Calculations on Fe₇Co₅Ni₂ (Cmmm, #65) (under +4.5% shear between [100] and [001]) with PET-OMat-S (machine-learned potential) yield a strain energy of 8.165 meV per atom and a shear stress of 5.088 GPa.
With DFT (LDA), we obtain for rock-salt ScSe (Fm-3m) a density of states N(E) averaged over approximately E_F ± 0.2 eV of 0.603 states/eV per atom and a ⟨v_F⟩ of 6.561 10⁵ m/s.
With DFT-PBEsol, we obtain for a 2D form of BiSbS₃ (remark: without LO-TO splitting) a highest phonon wavenumber at q = 0 (without LO–TO splitting) of 276 cm-1.
With PBE+D3(BJ), we obtain for NbW₃S₈ (P6̄m2, #187) (uniaxially strained by -2% along [0001]) a mean ε_trans of 0.082 %.
Experiment gives unstrained Y (P63/mmc) a volume of 33.79 Å³/atom (diffraction). With r2SCAN+rVV10, we obtain for hexagonal close-packed Y (uniaxially strained by +0.75% along [112̄0]) a volume per atom of 33.3 A^3/atom.
Calculations on Nb₂O₅ (P2₁/m, #11) (uniaxially strained by +2.4% along [100], zero transverse strain) with PBE+D3(BJ) (remark: doubtful) yield a direction-averaged hole mass m_h (harmonic mean) of 2.339 mₑ.
Calculations on HfNb2TiSi4 (Pmmm) (at 10 GPa) with vdW-DF-C09 yield a density of states N(E) averaged over approximately E_F ± 0.2 eV of 0.481 states/eV per atom.
Calculations on hexagonal InGaO3 (P63/mmc) with SevenNet-l3i5 (machine-learned potential) yield a shear modulus (VRH average) of 70.39 GPa, an isotropic Young's modulus in the Voigt–Reuss–Hill (VRH) scheme of 185.0 GPa, a Hill-averaged Poisson ratio of 0.314, a polycrystalline P-wave velocity of 6.352 km/s, a S-wave velocity of the polycrystalline material of 3.306 km/s and a θ_D from elastic constants of 481.2 K.
With SevenNet-l3i5+D3(BJ) (machine-learned potential), we obtain for In₄Te₂SeS (P3m1, #156) (remark: without LO-TO splitting) a highest phonon wavenumber at q = 0 (without LO–TO splitting) of 231 cm-1.
With HSEsol, we obtain for Bi₃SbTe₆ (Pm, #6) a calculated direct gap E_g,dir of 0.421 eV.
Calculations on HfSi₄C₅ (I4̄, #82) (constrained to the GeSi₄C₅ lattice) with HSE06@PBE yield a calculated band gap of 2.54 eV.
In experiments on LiF (Fm-3m), the volume is 8.17 Å³/atom (diffraction). With DFT-PBEsol, we obtain for rock-salt LiF a volume per atom of 8.0 A^3/atom.